With r2SCAN+D3(BJ), we obtain for monoclinic Sr2SnI6 in C2/m, monoclinic (-1.5% isotropic strain within the (001) plane) a calculated energy gap of 2.7 eV.

With DFT (r2SCAN), we obtain for FrAlO2 in Fd-3m an average volume per atom of 17 Å3/atom.

With DFT (PBEsol), we obtain for alpha-zinc diphosphide in P4_32_12, tetragonal (-1.5% [001] uniaxial strain) a calculated smallest direct gap of 1.319 eV. Experiment gives unstrained ZnP2 (P41212) a smallest direct gap of 2.46 eV (optical spectra).

With DFT (r2SCAN), we obtain for BaAg2Se2 in I4/mmm (remark: without LO-TO splitting) a highest optical phonon frequency at Γ of 165 cm⁻¹.

Calculations on rhombohedral VNbMoP3 in R3, rhombohedral with hybrid DFT (HSE06) yield a frequency of the lowest Γ-point optical mode (negative values denote imaginary frequencies) of 211.2 cm⁻¹.

Calculations on Co2B in C2/m with DFT (r2SCAN) yield an average volume per atom of 9 Å3/atom. When Co2B (I4/mcm) is measured, the volume is 8.85 Å³/atom (diffraction).

Calculations on diamond (carbon) with PET-OMAD-S (machine-learned potential) yield an isotropic average of the lattice thermal conductivity tensor at 300 K of 2038 W/mK and an average lattice thermal conductivity of the isotopically pure crystal at 300 K of 2744 W/mK. Experimentally, it has a thermal conductivity of 2000 W/(m K) (diamond, 293 K).

With GW (G0W0 from PBEsol), we obtain for orthorhombic Li2SnGeSe2S2 in Fmm2, orthorhombic a calculated smallest direct gap of 2.300 eV.